How well do first-principles methods describe ThBi2 (P4/nmm)?

Lattice constant a. Calculations give 4.542 Å with r2SCAN. Experiment gives 4.492 Å (diffraction) and 4.495 Å (C38 (Cu2Sb type)).

Lattice constant c. Calculations give 9.374 Å with r2SCAN. Experiment gives 9.298 Å (diffraction) and 9.3 Å (Fe2As type).

Volume. Calculations give 32.2 Å³/atom with r2SCAN+SOC, 30.97 Å³/atom with PBEsol, 32.24 Å³/atom with r2SCAN, 32.44 Å³/atom with PBE, 31.74 Å³/atom with r2SCAN+rVV10 and 32.55 Å³/atom with PET-OMat-S (machine-learned potential). Measurements give 31.27 Å³/atom (diffraction).